Simulation summary

PBE+D3(BJ) run on ordered ZnS₀.₅Te₀.₅ [P3m1] (remark: without LO-TO splitting) finished: highest zone-center phonon = 299 cm-1
HSE06@PBE run on 6H-silicon carbide, +0.5% uniaxial strain along [11-20] finished: theoretical band gap = 2.9 eV [measured: unstrained SiC (6-layer polytype, P63mc): band gap = 3.02 eV (optical)]
DFT (PBEsol) run on NiAs-type aluminum phosphide [P6₃/mmc], +0.5% biaxial strain in the (0001) plane (remark: without LO-TO splitting) finished: highest zone-center phonon = 437 cm-1
DFT (PBE) run on AgAsO₃ [C2/c], +3.6% shear strain between [100] and [010] (remark: without LO-TO splitting) finished: highest zone-center phonon = 853 cm-1
DFT (PBE) run on Nb-W-Mo compound NbWMo [P3m1], at 2 GPa finished: density of states within about 0.2 eV of the Fermi level = 0.486 states/eV per atom, mean Fermi velocity = 7.866 10⁵ m/s
DFT (PBEsol) run on Mn-Pt-Ni compound Mn₂PtNi₅ [Pmmm] finished: formation energy = -0.1 eV/atom
r2SCAN meta-GGA run on HgZn₅S₄Se₂ [Cm], +0.5% biaxial strain in the (001) plane finished: longest distance from Hg to its first shell of neighbours = 2.630 Å, strain normal to the (001) plane = -0.323 %
MACE-MPA-0 (machine-learned potential) run on aluminum hafnium zirconium carbide (Al₄HfZrC₅) [R3m], -1.6% biaxial strain in the (0001) plane finished: energy relative to the unstrained cell = 9.460 meV/atom, mean in-plane stress, positive in tension = -8.265 GPa